Formula; Space group; System; measured; Functional; Remark; Result
L10 MnAl (101) surface; -; -; -; r2SCAN; -; work function Φ 4.66 eV
aluminate sodalite Ca₄Al₆O₁₂Te; -; -; -; r2SCAN; -; magnetic moment 0.00 μ_B/atom
Bi₃SeS₂ (0001) surface; P-3m1; -; -; r²SCAN+rVV10; -; surface energy σ 0.15 J/m2
Ba₂CdTe₃; Pnma; -; volume = 37.20 Å³/atom (293 K, diffraction); r²SCAN+rVV10; -; average volume per atom 37.5 Å³ per atom
SrZn; Pnma; -; -; r2SCAN; the magnetic order is undecided; Fermi-level spin polarization magnitude 3 %
Ti₅MoN₆; P-3m1; -; -; r2SCAN; -; magnetic moment 0.00 μ_B/atom
Ag₃SbS₄ (001) surface; I-42m; -; -; r2SCAN; -; ionization potential 5.63 eV
Cs₂MgF₄; I4/mmm; -; -; AFQMC on cohesion (against r²SCAN); -; AFQMC correction to the cohesive energy 0.00 eV atom⁻¹
Zr₂NiAl₃ (10-11) surface; R-3m; non-spin-polarized; -; PBEsol; -; surface energy σ 1.91 J/m2
BeAl₂SiN₄; Pc; -; -; r2SCAN; -; B0 221 GPa
Li2SbS3; P-1; -; -; r2SCAN; -; B0 18 GPa
ordered CdTe₀.₂S₀.₈; I-4m2; -; -; r2SCAN; -; "rigidity modulus 16 GPa; elastic modulus 44 GPa"